[DFT-PBE] Bi2V3Sc3 in No. 38, at 2 gigapascals (remark: doubtful): volume = 20 Å^3/atom
[DFT-PBEsol] Au4NF in No. 215, at 2.5 gigapascals (remark: doubtful): mean nearest-neighbor separation = 2.004 Å, distance from gold to the closest atom in its first coordination shell = 1.973 Å
[PET-OMat-S (machine-learned potential)] MoMn2 in No. 194: stiffness matrix element C44 = 82.67 GPa, νH = 0.338, polycrystalline longitudinal sound velocity = 6.438 km/s, transverse sound velocity vt of the polycrystalline aggregate = 3.185 km/s, θD from the mean sound velocity = 460.9 K
[DFT-r2SCAN] PtRbCsI6 in No. 216: computed band gap = 0.7 eV
[DFT (LDA)] InSc3YN5 in No. 8, uniaxial strain ε = +2.4% along [010]: directionally averaged hole effective mass (harmonic mean) = 0.562 m0, total energy per atom referenced to zero strain = 7.126 meV/atom, uniaxial normal stress (compression negative) = 8.121 GPa
[PET-OMAD-S (machine-learned potential)] In6P5As in No. 6 (remark: without LO-TO splitting): top zone-centre optical mode = 329 cm⁻¹
[DFT-PBE] Ga3NO3 in No. 166: a = 5.921 Å, cell parameter along the c axis = 14.76 Å, crystal density = 6.028 g/cm3, mean nearest-neighbor separation = 1.942 Å
[LAK] ScLaO3 in No. 156: directionally averaged hole effective mass (harmonic mean) = 2.086 m0
[DFT-PBEsol] In2AsN in No. 115, under biaxial strain of -3% in the (001) plane, other dimensions fixed (remark: doubtful): density of states within about 0.2 eV of the Fermi energy = 0.178 states/eV per atom
[DFT-r2SCAN] WTaS2Se2 in Pm: density of states within about 0.4 eV of the Fermi energy = 0.377 states/eV per atom
[AM05] rock-salt YSb: density of states within about 0.2 eV of the Fermi energy = 0.147 states/eV per atom
[DFT-r2SCAN] Al8Cu3Co in No. 5, (001)-plane biaxial strain: +1.5%: density of states within about 0.4 eV of the Fermi energy = 0.366 states/eV per atom
[DFT-PBEsol] FeMgTe2 in No. 156: heat of formation = -0.1 eV atom⁻¹
[DFT-r2SCAN] CaF2 in Fm-3m: directionally averaged hole effective mass (harmonic mean) = 2.017 m0
[DFT-PBEsol] Mo3WS3Te5 in No. 6, (001)-plane biaxial strain: -0.8%: computed band gap = 0.9 eV
[optB88-vdW] half-Heusler SnNiHf, uniaxial strain ε = -3% along [111]: computed band gap = 0.2 eV [observed: SnNiHf (F-43m): band gap = 0.49 eV (roughly, above 200 K, from the activation of conduction, on a single crystal)]